DFT results

| Formula | Symmetry | System | experimental value | Method | Remark | Result |
|---|---|---|---|---|---|---|
| fluorite-type AuIn2 | - | Ag_Au defect, 1-in-8 replacement | - | MACE-MPA-0 (machine-learned potential) | - | substitution energy 0.63 eV |
| MoSeS | C2/m | sheet, 2 layers | - | HSE06@PBE | - | computed smallest direct gap 1.931 eV |
| GeLa2Ru6Si3 | P-6m2 | - | - | PET-OMAD-S (machine-learned potential) | - | E_form -0.58 eV per atom |
| AsB | P63/mmc | two-dimensional structure, 4 monolayers | - | rev-vdW-DF2 | - | ionisation energy 5.15 eV |
| Bi2SSb2SeTe4 | Cm | - | - | r2SCAN | - | directional harmonic mean hole mass ⟨1/m_h*⟩⁻¹ 0.433 mₑ; mixing energy relative to BiSbSeTe2 and BiSbSTe2 in the Cm structure 2.107 meV per atom |
| CdCsF3 | R-3m | Au_Cd defect, +3% biaxial strain in the (111) plane (indexed on the ordered cell), 25% Au doping | - | PBE | - | total magnetization of the cell 1 μB; highest spin moment of any atom 0.596 μB |
| O5SbV | Pm | - | - | PBE0 | - | computed band gap 2.26 eV |
| Ag2Li | P-3m1 | - | - | PBE | - | cell length a 2.925 Å; unit-cell edge length c 6.858 Å; crystallographic density D_x 7.277 g/cm³; mean nearest-neighbor separation 2.776 Å; minimum atomic pair distance r_min 2.776 Å |
| TaC | F-43m | neutral C vacancy, 32-atom cell | - | PBE | - | avg. 1NN radial relaxation around the defect (+ outward, − inward) -0.081 Å; maximum displacement of a host atom from its unrelaxed position 0.081 Å |
| alpha-CsSnI3 | Pm-3m | - | CsSnI3 (Pnma): volume 43.59 Å³/atom (300 K, diffraction) | r2SCAN | - | volume 48.7 A^3/atom |
| In5Mg | P-62m | - | - | r2SCAN | - | density of states within about 0.2 eV of the Fermi energy 0.474 states/eV per atom |
| GeN8Si2Sn3 | Pm | V_Sn^{×} defect (site 2 of 3), supercell size: 28 atoms, reference: pure elements | - | PBEsol | - | energy of formation 8.10 eV |
| Ge | Ia-3 | Al substituting for Ge, 1 in 32 | - | r2SCAN | - | density of states within about 0.4 eV of the Fermi energy 0.135 states/eV per atom |
| CrTe4W | P-6m2 | W_Te^{×} defect (next to 3 Cr), supercell size: 24 atoms, reference: pure elements | - | PET-OMat-S (machine-learned potential) | doubtful: it includes the strain energy of another functional's geometry | energy of formation 3.78 eV |
| L12 Fe3Ni | Pm-3m | - | - | PBEsol | - | volume 10.7 A^3/atom |
| HfZrTiN3 | P3m1 | neutral Hf vacancy, 24-atom cell | - | PBEsol | - | density of states within about 0.4 eV of the Fermi energy 0.319 states/eV per atom |